DFT results

cesium iron fluoride (Cs$_2$FeF$_6$) (space group P$\bar{3}$m1), (11$\bar{2}$0) facet, 12.2 Å thick | r2SCAN | magnetic moment 0.44 μB/atom
ordered CdTe$_{0.375}$Se$_{0.5}$S$_{0.125}$ (space group Cm) | Stillinger-Weber (force field) | transverse speed of sound in a polycrystal 2.158 km/s | elastic Debye temperature 231.3 K
Rh3CuAl2 (space group P4/mmm), neutral Cu vacancy, 24-atom cell, from the pure elements | PBEsol | formation energy 1.62 eV
TaMoRuCo$_2$Rh$_3$ (space group Pm) | r2SCAN | density of states within about 0.4 eV of the Fermi level 0.738 states/eV per atom | energy of mixing from TaMoRuCo5 and TaMoRuRh5 in the Amm2 structure 32.82 meV/atom
titanium platinum selenide (Ti$_2$PtSe$_6$) (space group P$\bar{3}$1m) | rev-vdW-DF2 | shear modulus (Hill average) 13.96 GPa | Young's modulus (Hill average) 36.78 GPa | elastic constant C11 79.56 GPa | elastic constant C12 37.11 GPa | elastic constant C13 18.16 GPa | elastic constant C33 33.74 GPa
cobalt nickel germanide (CoNi$_7$Ge$_4$) (space group Pm), Cu$_\text{Ni}$ defect (site 2 of 7), site fraction 1/14 | r2SCAN | density of states within about 0.4 eV of the Fermi level 0.476 states/eV per atom
Sr$_2$PtPd$_3$ intermetallic (space group R$\bar{3}$m), Va$_\text{Pt}$ (q = 0) defect, calculated in a cell of 24 atoms | r2SCAN | mean outward shift of the defect site's first shell of neighbours 0.015 Å | largest shift of a host atom 0.040 Å
lead oxide (Pb$_3$O$_4$) (space group P4$_2$/mbc), Al$_\text{Pb}$ defect (3-fold site), site fraction 1/12 | TM | computed widest gap near the Fermi level 1.177 eV | computed gap between filled and empty levels 0.000 eV [expt.: undoped Pb3O4 (red lead, P42/mbc): band gap 2.25 eV]
tin sulfide (SnS) (space group P4/m), Te$_\text{S}$ defect (site 1 of 2), site fraction 1/16 | SevenNet-l3i5 (machine-learned potential) (remark: doubtful: it includes the strain energy of another functional's geometry) | substitution energy 0.42 eV
Au$_4$Ag$_3$Sn$_2$ intermetallic (space group C2/m), (100) facet, 4.4 Å thick | r2SCAN (remark: doubtful) | density of states within about 0.2 eV of the Fermi level 0.440 states/eV per atom
CaCu$_9$Cd$_2$ intermetallic, thin film exposing the (100) face, thickness ~8 Å, Hg replacing the outermost Cd atoms | SG4 | density of states within about 0.2 eV of the Fermi level 0.375 states/eV per atom
ordered CsMg$_{0.5}$Cd$_{0.5}$Sb$_{0.5}$As$_{0.5}$ (space group I2$_1$2$_1$2$_1$) | LDA | volume 31.3 Å³/atom
bismuth copper oxide (Bi$_2$CuO$_4$) (space group I4/mmm) | HSE06 | computed band gap 0.00 eV [expt.: Bi2CuO4 (phase not stated): band gap 1.5 eV (photocathode material)]
Ti2Cu2Al11Ga (space group P1), far pair | HISS | density of states within about 0.4 eV of the Fermi level 0.226 states/eV per atom
BaMg$_2$P$_2$O$_8$ (space group R$\bar{3}$) | PBEsol | bulk modulus 73 GPa
GeS2 (space group P42/nmc), Sc substituting for Ge, 1 in 8 | r2SCAN+D3(BJ) (remark: doubtful: the moment doesn't fit the electron count, so bands are partly filled on this k-mesh) | net spin moment of the cell 0.777 μB | largest spin moment on one atom 0.100 μB
ScRhPtZn intermetallic (space group F$\bar{4}$3m) | PBEsol | formation energy -0.87 eV/atom
Al$_7$PSb$_6$ (space group I$\bar{4}$m2) | DD-r2SCANH+SOC | computed widest gap near the Fermi level 1.381 eV | computed gap between filled and empty levels 1.381 eV
MnFeSn$_4$ intermetallic (space group I422) | PBEsol | lattice constant a 6.462 Å | lattice constant c 5.284 Å | density 8.814 g/cm³ | mean distance to the nearest neighbour 2.718 Å | shortest distance between two atoms 2.642 Å
CdI2-type SnSe$_2$ | OFR2 | computed widest gap near the Fermi level 0.745 eV | computed gap between filled and empty levels 0.745 eV [expt.: band gap 1.0 eV (1T layered hexagonal (trigonal), optical absorption)]
sodium yttrium bismuth telluride (Na$_2$YBiTe$_4$) (space group P2/m), Mg$_\text{Bi}$ defect, site fraction 1/4 | optB88-vdW (remark: doubtful: it includes the strain energy of another functional's geometry) | substitution energy -0.68 eV
Lu$_5$Ir$_2$ intermetallic (space group C2/c), (001) facet, 10.4 Å thick | r2SCAN | density of states within about 0.2 eV of the Fermi level 0.839 states/eV per atom
Zr$_2$AuAg intermetallic (space group P4/mmm), (110) facet, 8.6 Å thick | HSEsol+SOC | work function 3.76 eV
magnesium chromium oxide (Mg$_2$Cr$_2$O$_7$), thin film exposing the (110) face, thickness: approx. 15 Å, indexing: ordered cell, substitution: Se for outermost O | HISS (remark: doubtful) | electron affinity 4.65 eV
lithium barium gallium phosphide (LiBaGaP$_2$) (space group C2/m), (110) facet, 7.6 Å thick | HSE06 | computed smallest direct gap 1.783 eV
MnAu$_2$Zn intermetallic (space group Fm$\bar{3}$m), (110) facet, 8.9 Å thick | optPBE-vdW | work function 4.71 eV
zirconium gallium oxide (Zr$_3$GaO) (space group Cmcm), (100) facet, 6.9 Å thick | LDA | work function 3.47 eV
titanium selenide (Ti$_3$Se$_4$) (space group C2/m), (110) facet, 16.6 Å thick | PBEsol | work function 4.49 eV
CsC$_2$N$_2$I$_3$ (space group Pmmn), O$_\text{N}$ defect, site fraction 1/8 | PBEsol+SOC | net spin moment of the cell 0.998 μB | largest spin moment on one atom 0.303 μB | largest orbital moment on one atom, in size 0.088 μB
ordered K$_{1.5}$Na$_{0.5}$ZnSn (space group Pm), H$_\text{i}$ (q = 0) defect, calculated in a cell of 32 atoms | B3LYP | largest spin moment on one atom 0.027 μB
RhSbSe$_4$ (space group C2/m) | PET-MAD-S 1.6+D3(BJ) (machine-learned potential) | volume 23.3 Å³/atom
ZrIrAs (space group Imm2) | r2SCAN | density of states within about 0.4 eV of the Fermi level 0.378 states/eV per atom